Simulation summary

- PtCo2Cu3 (P-6m2): MACE-MPA-0 (machine-learned potential) K0 163 GPa
- cubic copper nitride, +0.75% biaxial strain parallel to (001): PET-OMat-S (machine-learned potential) (remark: without LO-TO splitting) ω_max(Γ) 654 cm-1 [expt.: Cu3N (cubic anti-ReO3, Pm-3m): highest zone-centre phonon 629.1 cm⁻¹ (film, FTIR reflectivity and transmissivity)]
- WSnO4 (Pnna), +2.25% biaxial strain in the (100) plane: HSE06 hybrid DFT (remark: doubtful: the cell may not be fully relaxed; without LO-TO splitting) ω_max(Γ) 997 cm-1 [expt.: unstrained WSnO4 (Pnna): highest zone-centre phonon 778 cm⁻¹ (powder, micro-Raman spectroscopy)]
- antiperovskite Y3AlC: r2SCAN meta-GGA vL (polycrystal) 6.375 km s⁻¹, transverse acoustic velocity vT in polycrystalline form 4.006 km s⁻¹, θD^el 459.4 K
- ZnIn2GeO6 (R-3, rhombohedral): DFT (PBEsol) (remark: doubtful: two programs disagree under PBEsol) hole effective mass (harmonic mean over directions) 1.593 m_e
- Li3Cl2At (Imm2), -1.2% biaxial strain in the (001) plane: rev-vdW-DF2 average volume per atom 24.7 A^3/atom
- BeO (P42/mnm): GW (G0W0 from r2SCAN) computed minimum vertical band gap 10.37 eV [expt.: BeO (wurtzite, P63mc): band gap 10.6 eV]
- PtAu3 (C2/m, monoclinic), +1.2% biaxial strain parallel to (001): r2SCAN+SOC mean density of states in a window of roughly ±0.2 eV centred on EF 0.386 states/eV per atom, average band velocity magnitude at EF 7.340 10⁵ m/s
- CaLaNb2O6 (R32): r2SCAN meta-GGA mean density of states in a window of roughly ±0.2 eV centred on EF 0.477 states/eV per atom
- KPtO6I (P312, trigonal): evGW@r2SCAN computed VBM–CBM gap 5.10 eV
- Sr2Ca2SbBiO (I4mm, tetragonal), uniaxial ε_[001] = +2%, ε⊥ = 0: DD-r2SCANH computed VBM–CBM gap 1.80 eV
- RhTaO4 (I41md, tetragonal): r2SCAN meta-GGA unit-cell parameter a 6.681 Å, c-axis lattice parameter 6.031 Å, volumetric mass density 8.582 g/cm^3, mean NN distance 1.967 Å
- LaRu2GeP (I4mm), on the lattice of SrRu2GeP: DFT (PBEsol) electrical resistivity at 300 K 28.1 μΩ-cm
- NaAsTe2 (R3m, rhombohedral): PBEsol+D3(BJ) average volume per atom 27.4 A^3/atom
- magnetite (iron(II,III) oxide) (Fd-3m, cubic), at 15 GPa: DFT (PBEsol) (remark: doubtful: the run may have ended in a false, metastable or unconverged electronic or spin state) net magnetic moment μ 0.86 μ_B/atom [expt.: Fe3O4 (inverse spinel, Fd-3m) at ambient pressure: saturation moment per atom 0.586 μB (low temperature)]
- ZrMo2C2 (Immm, orthorhombic): PBEsol+DMFT largest lasting magnetic moment of any d shell in the paramagnetic regime 0.104 μB, instantaneous d-shell moment (maximum over sites) 1.737 μB, effective mass enhancement 1.088